Simulation summary

At the GGA-PBEsol level, SrBaK₂I₆ in No. 12 shows a compression modulus of 13 GPa.
At the r²SCAN level, SnGeS₄ in No. 7 shows a calculated density of 3.376 g/cm3, a nearest-neighbor distance averaged over all atoms of 2.252 angstrom, a cell length a of 6.147 angstrom, a lattice parameter b of 6.267 angstrom, a unit-cell parameter c of 10.19 angstrom and a conventional-cell β of 126.8 deg.
According to MGGAC, Ge₃SnTe₄ in No. 121 (on the lattice of Cd3SnTe4) has a density of states N(E) averaged over approximately E_F ± 0.2 eV of 0.200 states/eV per atom.
According to GGA-PBEsol, LuLiTe₂ in No. 166 has a softest optical mode frequency at q = 0 (negative if unstable) of 94.94 cm⁻¹.
According to LDA, GaB₂NP₂ in No. 156 (on the lattice of GaB2NAs2) has a calculated energy gap of 0.68 eV.
At the GGA-PBEsol level, NaNCO in No. 148 (on the lattice of AgNCO) shows a softest optical mode frequency at q = 0 (negative if unstable) of 55.11 cm⁻¹, an orientationally averaged electronic relative permittivity ε_r,∞ of 2.162, a long-wavelength index of refraction (isotropic average) of 1.470 and a birefringence (n_e − n_o) of 0.286.
According to HSE06+D3(BJ), Hf₂SSe₃ in No. 12 has a calculated energy gap of 1.23 eV. When Hf2SSe3 (alloy, P-3m1) is measured, the band gap is 1.35 eV (300 K, optical absorption edge).
At the HSE06 level, GaLiK₂F₆ in No. 225 shows a calculated energy gap of 9.03 eV.
According to r²SCAN, AlCu₂BSe₄ in No. 82 (remark: without LO-TO splitting) has a maximum zone-center phonon frequency (no LO-TO splitting) of 539 cm⁻¹.
According to GAM, Cu2HgIn2Se5 in Cm (remark: without LO-TO splitting) has a maximum zone-center phonon frequency (no LO-TO splitting) of 193 cm⁻¹.
According to r²SCAN, SrO2 in Immm (-2% uniaxial strain along [100]) has a mean atomic volume of 15.2 Å³ per atom. Measurements on unstrained SrO2 (I4/mmm) find a volume of 13.76 Å³/atom (diffraction).
At the HSE06 level, NiFe₃B₂ in No. 42 shows a density of states N(E) averaged over approximately E_F ± 0.2 eV of 0.299 states/eV per atom, a spin polarisation in the vicinity of the Fermi level of -16.34 % and a largest on-site spin moment of 3.067 Bohr magnetons.
According to GGA-PBEsol, Ag2TaPO6 in P-1 has an orientationally averaged electronic relative permittivity ε_r,∞ of 4.270 and a long-wavelength index of refraction (isotropic average) of 2.066.
At the r²SCAN level, RhPtMo₂ in No. 123 shows an enthalpy of formation of -0.26 eV atom⁻¹.
According to TM, MoPt2-type Pt₂V in No. 71 has a density of states N(E) averaged over approximately E_F ± 0.2 eV of 0.664 states/eV per atom, a Fermi velocity averaged over the Fermi surface of 4.776 10⁵ m/s, a direction-averaged Drude plasma frequency of 5.756 eV and a ρ × λ (directional average) of 8.321 10⁻¹⁶ Ω m².
According to r²SCAN, GaAl₃C₂O₂ in No. 42 (-1.6% uniaxial strain along [010]) has a calculated lowest direct bandgap of 1.679 eV.
At the r²SCAN+SOC level, AlGa₄AgSe₈ in No. 111 shows an enthalpy of formation of -0.70 eV atom⁻¹.
According to GGA-PBEsol, Zn₅LiNi in No. 123 (remark: without LO-TO splitting) has a maximum zone-center phonon frequency (no LO-TO splitting) of 376 cm⁻¹.
At the LDA level, LaAg2InO4 in P-3m1 shows a calculated lowest direct bandgap of 1.138 eV.
At the r²SCAN level, Zn₂CdSeTe₂ in No. 44 shows a mean atomic volume of 28.6 Å³ per atom.
At the GGA-PBEsol level, wurtzite zinc sulphide (+0.75% shear strain between [0001] and [1-100]) (remark: without LO-TO splitting) shows a maximum zone-center phonon frequency (no LO-TO splitting) of 337 cm⁻¹. Experimentally, unstrained ZnS (F-43m) has a highest zone-centre phonon of 277.5 cm⁻¹ (16 K, Raman scattering).
According to PET-OMat-S (machine-learned potential), AlSc₄N₅ in No. 87 has an enthalpy of formation of -1.75 eV atom⁻¹.
According to GGA-PBEsol, platinum monosulfide in No. 84 (-4.5% uniaxial strain along [110], other dimensions held) has a calculated lowest direct bandgap of 0.355 eV. As measured, unstrained PtS (P42/mmc) has an optical gap of 0.8 eV (298 K).
At the HSE06 level, RuNiSrGe₂ in No. 119 (remark: without LO-TO splitting) shows a maximum zone-center phonon frequency (no LO-TO splitting) of 286 cm⁻¹.